When InBa5 [P4/mmm, No. 123] ((100) plane strained biaxially by +2.4%, remaining dimensions unchanged) is calculated with TASK, the D(E) averaged from about 0.2 eV below to about 0.2 eV above E_F is 1.113 states/eV per atom.

We ran BLYP on TiZrBa2Se6 [Fm-3m, No. 225] and found that its V/N is 29.2 Å³ per atom.

We ran DFT-HSE06 on SnPbZnSe3 [P3m1, No. 156] and found that its computed electronic band gap is 0.00 eV.

We ran r²SCAN+SOC on InAu2 [Cmc21, No. 36] and found that its V/N is 19.9 Å³ per atom.

When BeK2Cs2As2 [R-3m, No. 166] is calculated with DFT-HSE06, the computed minimum direct band gap is 1.509 eV.

We ran MACE-MPA-0 (machine-learned potential) on Sc2B2AlN5 [R3m] and found that its wavenumber of the lowest-lying optical phonon at the Brillouin zone centre (negative if imaginary) is -295.8 cm^-1.

In experiments on unstrained Ni4Mo (I4/m), the volume is 11.66 Å³/atom (diffraction). We ran DFT (LDA) on beta-Ni4Mo (ε_biax = +3% in the (001) plane) and found that its V/N is 11.1 Å³ per atom.

We ran HSE12s on AlMo3NbTi [Amm2, No. 38] and found that its computed electronic band gap is 0.00 eV.

We ran optPBE-vdW on In3Ru [P42/mnm, No. 136] and found that its V/N is 23.4 Å³ per atom.

When WSeTe [Cm, No. 8] is calculated with optPBE-vdW, the computed electronic band gap is 0.77 eV.

When Cd3Mg2Te5 [I-4m2, No. 119] is calculated with DFT (LDA), the V/N is 32.7 Å³ per atom.

When NiBaO3 [P63mc, No. 186] (uniaxially strained by +1.5% along [11-20]) is calculated with DFT-PBEsol, the wavenumber of the lowest-lying optical phonon at the Brillouin zone centre (negative if imaginary) is 42.21 cm^-1.